DFT results

Q: What does r²SCAN+rVV10, from the optical spectrum give for PrNdTe2 [No. 186]?
A: The free-carrier plasma energy is 2.48 eV.

Task: estimate the r²SCAN, from the optical spectrum result for Ac4AsS3 [R-3m].
Answer: free-carrier plasma energy 4.51 eV

Task: estimate the r²SCAN, from the optical spectrum result for Mg4Ga2SiB2 [P-6m2].
Answer: free-carrier plasma energy 7.70 eV

Q: What does r²SCAN+rVV10, from the optical spectrum give for InTe (indium(II) telluride) [No. 225]?
A: The free-carrier plasma energy is 6.80 eV.

Task: estimate the PBEsol, from the optical spectrum result for TiW6Re3 [No. 123] (wavelength: 633, thickness: 10).
Answer: free-carrier plasma energy 4.54 eV

Task: estimate the r²SCAN, from the optical spectrum result for In5Ga2 [No. 72].
Answer: free-carrier plasma energy 6.97 eV

Task: estimate the r²SCAN, from the optical spectrum result for rock-salt HfN [Fm-3m].
Answer: free-carrier plasma energy 9.33 eV
As measured, HfN (Fm-3m) has a plasma energy of 8.09 eV (film, 295 K, Drude-Lorentz fit to published optical spectra).

Q: What does r²SCAN, from the optical spectrum give for La4Ti2W7O27 [No. 150] (wavelength: 633, thickness: 10)?
A: The free-carrier plasma energy is 2.77 eV.

Q: What does r²SCAN, from the optical spectrum give for YAg3In2 [No. 164]?
A: The free-carrier plasma energy is 5.29 eV.

Task: estimate the r²SCAN+rVV10, from the optical spectrum result for Mg2PtAuSnSb [No. 160].
Answer: free-carrier plasma energy 6.19 eV

Task: estimate the r²SCAN, from the optical spectrum result for Cs2Au2Cd [No. 71].
Answer: free-carrier plasma energy 4.03 eV

Q: What does r²SCAN, from the optical spectrum give for Ti4ON3 [No. 221]?
A: The free-carrier plasma energy is 7.65 eV.

Task: estimate the PBEsol, from the optical spectrum result for In3SeS3 [No. 160] (wavelength: 555, thickness: 200).
Answer: free-carrier plasma energy 3.42 eV

Task: estimate the r²SCAN+rVV10, from the optical spectrum result for SmCuAsO [No. 129].
Answer: free-carrier plasma energy 3.50 eV

Q: What does r²SCAN, from the optical spectrum give for In3SnO6 [R-3]?
A: The free-carrier plasma energy is 3.54 eV.

Task: estimate the r²SCAN, from the optical spectrum result for ScAl19N18 [No. 156].
Answer: free-carrier plasma energy 2.42 eV

Q: What does r²SCAN, from the optical spectrum give for Li2BaNd2Sc2Te6 [No. 166]?
A: The free-carrier plasma energy is 2.26 eV.

Q: What does r²SCAN, from the optical spectrum give for TiTa3S8 [No. 164]?
A: The free-carrier plasma energy is 4.09 eV.

Q: What does r²SCAN, from the optical spectrum give for C54 titanium disilicide?
A: The free-carrier plasma energy is 5.32 eV.
In the lab, TiSi2 (Fddd) shows a plasma energy of 4.2 eV (optical).

Q: What does r²SCAN, from the optical spectrum give for Sn2SbTe [No. 166]?
A: The free-carrier plasma energy is 6.66 eV.

Task: estimate the PBEsol, from the optical spectrum result for Li15Mg9Pd11AgSn12 [No. 156] (wavelength: 633, thickness: 10).
Answer: free-carrier plasma energy 5.80 eV

Task: estimate the r²SCAN, from the optical spectrum result for Ba2SrC6F5 [No. 156].
Answer: free-carrier plasma energy 3.32 eV

Q: What does r²SCAN, from the optical spectrum give for Ca7LaPt2 [No. 5]?
A: The free-carrier plasma energy is 1.99 eV.

Q: What does r²SCAN, from the optical spectrum give for CaNi8F24 [R32] (wavelength: 555, thickness: 200)?
A: The free-carrier plasma energy is 1.76 eV.

Task: estimate the r²SCAN+rVV10, from the optical spectrum result for Sr3MgO [Pm-3m].
Answer: free-carrier plasma energy 3.08 eV

Q: What does r²SCAN, from the optical spectrum give for Sr2NbWO5N [No. 47] (wavelength: 633, thickness: 10)?
A: The free-carrier plasma energy is 4.51 eV.

Task: estimate the r²SCAN+rVV10, from the optical spectrum result for Ta2NbN4 [No. 139].
Answer: free-carrier plasma energy 6.69 eV

Q: What does PBEsol, from the optical spectrum give for BSb3N [P321] (wavelength: 633, thickness: 10)?
A: The free-carrier plasma energy is 1.96 eV.

Task: estimate the r²SCAN, from the optical spectrum result for Y2Te7 [Cmcm].
Answer: free-carrier plasma energy 6.00 eV

Q: What does r²SCAN, from the optical spectrum give for Ca2Pd2Sn [No. 15]?
A: The free-carrier plasma energy is 3.44 eV.

Q: What does r²SCAN+rVV10, from the optical spectrum give for Ho3AsSeS [No. 12]?
A: The free-carrier plasma energy is 4.90 eV.

Task: estimate the r²SCAN, from the optical spectrum result for Zr2CN [No. 227].
Answer: free-carrier plasma energy 6.27 eV